First-principles data

formula & symmetry & functional & average volume per atom [Å³ per atom] & experiment \\
\hline
Zr$_4$Ni$_7$Ge$_6$ & Im$\bar{3}$m & SevenNet-l3i5 (machine-learned potential) & 14 & - \\
ordered Si$_{0.125}$Ge$_{0.875}$ & P$\bar{4}$3m & GFN1-xTB (tight binding) & 24 & - \\
chalcopyrite magnesium germanium arsenide & - & SevenNet-0 (machine-learned potential) & 26 & - \\
CdO & Fm-3m & GGA-PBE & 14 & volume = 12.94 Å³/atom (diffraction) \\
ordered Mg$_{0.5}$Zn$_{0.5}$O & P4/mmm & SevenNet-0 (machine-learned potential) & 10 & - \\
NbWGe$_2$Si$_2$ & C2/m & GGA-PBEsol & 15 & - \\
ordered Sn$_{0.5}$Ge$_{0.5}$Bi$_2$Te$_4$ & C2/m & rev-vdW-DF2 & 33 & - \\
B$_4$P$_3$N & P6$_3$mc & GFN1-xTB (tight binding) & 10 & - \\
Cu$_3$Ni & Pm$\bar{3}$m & GGA-PBE & 12 & - \\
sodium yttrium sulfide & R$\bar{3}$m & PET-OMat-S (machine-learned potential) & 23 & volume = 22.49 Å³/atom (302 K, diffraction) \\
Y5Sc3In4N12 & I-4m2 & r²SCAN & 13 & - \\
LiNiP & P4/nmm & GGA-PBE & 13 & - \\